Q: What does GGA-PBE give for ZnTe [P63mc]?
A: The theoretical minimum direct band gap is 1.002 eV.
As measured, ZnTe (F-43m) has a band gap of 2.39 eV (2 K).